Calculated properties

Within DFT (PBEsol), rhombohedral LuCsS$_2$ (space group #166) is found to have a bulk modulus K of 48 GPa.
hexagonal AuRu (space group #187) was studied in r2SCAN meta-GGA, where its cell volume per atom equals 15.5 Å³ per atom.
NiAs-type magnesium sulphide was studied in DFT-LDA, where its lowest zone-centre optic mode frequency (negative when imaginary) equals 179.1 cm-1.
Within HSE06@PBE, rhombohedral ZnBeS$_2$ (space group #160) is found to have a calculated bandgap energy of 3.91 eV.
Within GW (G0W0 from PBEsol), trigonal In$_3$P$_2$As (space group #156) is found to have a calculated bandgap energy of 0.64 eV.
B2 CuPd (space group #221) ((110) in-plane biaxial strain of +1.5%) was studied in r2SCAN meta-GGA (remark: doubtful), where its density of states within about 0.2 eV of the Fermi energy equals 0.568 states/eV per atom.
Within DFT (PBEsol), B2 AuZn (space group Pm-3m) (-0.8% biaxial strain in the (001) plane) is found to have a density of states within about 0.2 eV of the Fermi energy of 0.232 states/eV per atom, a Fermi-surface average of v$_F$ of 14.78 10⁵ m/s, a direction-averaged ω$_p$ of 9.464 eV, a Drude plasma frequency for light polarized in the basal plane of 9.451 eV, a c-axis Drude plasma frequency of 9.492 eV and a ⟨ρλ⟩ (orientational average) of 8.202 10⁻¹⁶ Ω m².
Measurements on HInO2 (Pmn21) find a volume of 9.80 Å³/atom (diffraction). orthorhombic HInO$_2$ (space group #31) was studied in WC, where its cell volume per atom equals 10.0 Å³ per atom.
Within DFT (PBEsol), cubic caesium hexafluoronickelate(IV) (space group #225) is found to have a lowest zone-centre optic mode frequency (negative when imaginary) of 61.43 cm-1.
As measured, ZrN (Fm-3m) has a plasma energy of 7.66 eV (film, 295 K, Drude-Lorentz fit to published optical spectra). Within r2SCAN meta-GGA, rock-salt ZrN (space group Fm-3m) is found to have a density of states within about 0.2 eV of the Fermi energy of 0.323 states/eV per atom, a Fermi-surface average of v$_F$ of 10.50 10⁵ m/s, a direction-averaged ω$_p$ of 8.926 eV and a ⟨ρλ⟩ (orientational average) of 6.658 10⁻¹⁶ Ω m².
Within DFT (PBEsol), tetragonal HgCd$_2$S$_3$ (space group #119) (remark: without LO-TO splitting) is found to have an ω$_{max}$(Γ) of 282 cm-1.
cubic sodium hexafluoroantimonate(V) (space group #225) (at 1.5 GPa) was studied in DFT (PBEsol) (remark: doubtful), where its m$_h$* (harmonic average over directions) equals 4.632 mₑ.